Simulation summary

Q: What does GW (G0W0 from r2SCAN) give for perovskite BaZrS3?
A: The calculated least direct gap is 2.07 eV, the quasiparticle weight at valence top is 0.75, the quasiparticle weight at conduction bottom is 0.76, the calculated band gap with spin-orbit coupling is 2.02 eV and the calculated least direct gap with spin-orbit coupling is 2.02 eV.
In experiments on it, the band gap is 1.73 eV (perovskite, direct, UV-Vis and photoluminescence) and the band gap is 1.78 eV (powder, diffuse reflectance).

Q: What does HSE06 give for AgInGeS4 (I-4, tetragonal)?
A: The calculated least direct gap is 2.82 eV and the calculated band gap with spin-orbit coupling is 2.76 eV.